Computed values

When Pb2NiV2O8 in P21/m is calculated with PBE+U, the largest spin moment on one atom is 1.760 μB.
When CHf₂Mo₂N₃ in R3̄m is calculated with r2SCAN, the density is 11.36 g/cm³, the mean distance to the nearest neighbour is 2.207 Å, the lattice constant a is 3.164 Å, the lattice constant c is 30.48 Å and the mean distance from the Mo site to its 6 nearest neighbours is 2.204 Å.
We ran PBE on Au in Fm-3m (+1.6% biaxial strain in the (001) plane, other dimensions held) and found that its density of states within about 0.2 eV of the Fermi level is 0.288 states/eV per atom and its mean Fermi velocity is 13.31 10⁵ m/s.
We ran PBEsol on Ta3Mo2CrN6 in C2/m (remark: doubtful: it includes the strain energy of another functional's geometry) and found that its formation energy is -0.90 eV per atom.
We ran PBEsol on Cd₂MgTe₃ in P3m1 (+1.2% uniaxial strain parallel to [112̄0]) and found that its mean electron effective mass is 0.09 electron masses.
When O₉Pb₃Ti₂Zr in P4mm (-1% biaxial strain parallel to (001)) is calculated with HSE06, the calculated smallest direct gap is 3.550 eV.
We ran PBEsol on Pb3SnS4 in P4/mmm (+1.6% biaxial strain in the (110) plane) and found that its lattice constant a is 4.170 Å, its lattice constant c is 11.95 Å, its density is 6.944 g/cm³ and its strain normal to the (110) plane is -0.326 %.
When CNTiV in R3m (-1% uniaxial strain parallel to [11̄00]) is calculated with RPBE, the density of states within about 0.2 eV of the Fermi level is 0.405 states/eV per atom and the mean Fermi velocity is 4.399 10⁵ m/s.
We ran HSE06@PBE on a sheet of GaS and found that its electron affinity is 3.50 eV.
When BGaSb₂ in P6̄m2 is calculated with r2SCAN, the density of states within about 0.2 eV of the Fermi level is 0.424 states/eV per atom and the mean Fermi velocity is 8.267 10⁵ m/s.
We ran PET-MAD-S 1.6+D3(BJ) (machine-learned potential) on cubic perovskite CaCl₃Cs (+3% biaxial strain parallel to (110)) and found that its lowest optical phonon at the zone centre (negative if imaginary) is 39.16 cm⁻¹.
We ran r2SCAN on Al₂AsP in R3m and found that its mean electron effective mass is 0.32 electron masses.
When cubic perovskite AlO₃Y in Pm3̄m is calculated with r2SCAN, the volume is 10.0 Å³ per atom. As measured, AlO3Y (P63/mmc) has a volume of 12.34 Å³/atom (diffraction).
When PSbScTa in P6̄m2 (ordered P6̄m2 structure with 5% unlike-atom pairs) is calculated with PBE (remark: doubtful: it includes the strain energy of another functional's geometry), the energy relative to the P-6m2 order with 30% unlike pairs is 7.455 meV/atom.
When a nanosheet of ReSSe is calculated with r2SCAN+rVV10, the density of states within about 0.2 eV of the Fermi level is 0.819 states/eV per atom and the mean in-plane Young's modulus of the sheet is 76.73 N/m.
When GeBiSb3S7 in P3m1 is calculated with rev-vdW-DF2, the calculated smallest direct gap is 0.378 eV.
We ran MACE-MPA-0 (machine-learned potential) on N₅Sc₃Y₂ in C2/m (remark: without LO-TO splitting) and found that its highest zone-center phonon frequency is 608 cm⁻¹.
We ran MS2 on GePbSn₂ in Pmm2 (remark: doubtful: it includes the strain energy of another functional's geometry) and found that its formation energy is 0.15 eV per atom.
When HfO₄Si in P4̄2₁m is calculated with r2SCANh, the calculated band gap is 4.60 eV. Experimentally, HfO4Si (amorphous) has a band gap of 6.0 eV.
We ran LAK on MgO₄W in Cmcm (remark: doubtful: it includes the strain energy of another functional's geometry) and found that its formation energy is -2.69 eV per atom. As measured, MgO4W (P2/c) has a formation enthalpy of -2.6185 eV/atom (298.15 K, emf).
We ran revPBE on w-BN in P63mc (+2.4% uniaxial strain along [1-100], other dimensions held) and found that its mean electron effective mass is 0.43 electron masses.
We ran RPBE on AlCuRu in F4̄3m (+1.5% biaxial strain parallel to (111)) and found that its calculated band gap is 0.00 eV.
We ran PBEsol on Ni₃SbSi₅ in P3m1 (cell parameters taken from Ni₃Si₅As) and found that its density of states within about 0.2 eV of the Fermi level is 0.258 states/eV per atom.
We ran PBEsol on CuAu-ordered GaInP₂ in P4̄m2 and found that its bulk modulus is 75 GPa.
When wurtzite SZn in P6₃mc (+1.2% biaxial strain parallel to (0001)) is calculated with PBE, the lattice constant a is 3.893 Å, the lattice constant c is 6.265 Å, the density is 3.937 g/cm³, the mean distance to the nearest neighbour is 2.366 Å, the shortest distance from Zn to its first shell of neighbours is 2.366 Å and the longest distance from Zn to its first shell of neighbours is 2.374 Å. Measurements on unstrained SZn (hexagonal, P63mc) find a = 3.822, c = 6.259 Å. Measurements on unstrained SZn (wurtzite 2H, P63mc) find a density of 4.09 g/cm³ (X-ray density).
We ran r2SCAN on EuH₂ in Fm3̄m and found that its lowest optical phonon at the zone centre (negative if imaginary) is 734.5 cm⁻¹.
We ran MACE-MPA-0 (machine-learned potential) on InGa2AlO6 in R3 (-1.5% uniaxial strain along [1-100]) and found that its volume is 10.3 Å³ per atom.
We ran PBEsol on beta-tridymite O₂Si (-2.4% uniaxial strain parallel to [112̄0]) and found that its energy relative to the unstrained cell is 4.688 meV/atom and its uniaxial stress, positive in tension is -3.507 GPa.
When Bi₄Sn in I4/mmm is calculated with PET-OMAD-S (machine-learned potential), the shear modulus (Hill average) is 12.21 GPa, the Young's modulus (Hill average) is 34.17 GPa, the elastic constant C11 is 62.75 GPa, the elastic constant C12 is 46.65 GPa, the elastic constant C13 is 55.65 GPa and the elastic constant C33 is 83.92 GPa.
We ran PBEsol on Li₂Nb₂O₃Te₃ in R3 and found that its density of states within about 0.2 eV of the Fermi level is 0.520 states/eV per atom.
When GeSeSnTe in Pmn2₁ (+1.5% uniaxial strain parallel to [100]) is calculated with GLLB-SC, the calculated band gap is 0.64 eV.
When BaHf₂O₆Sr in Pmm2 (+1% biaxial strain parallel to (100)) is calculated with PBE, the mean electron effective mass is 0.51 electron masses.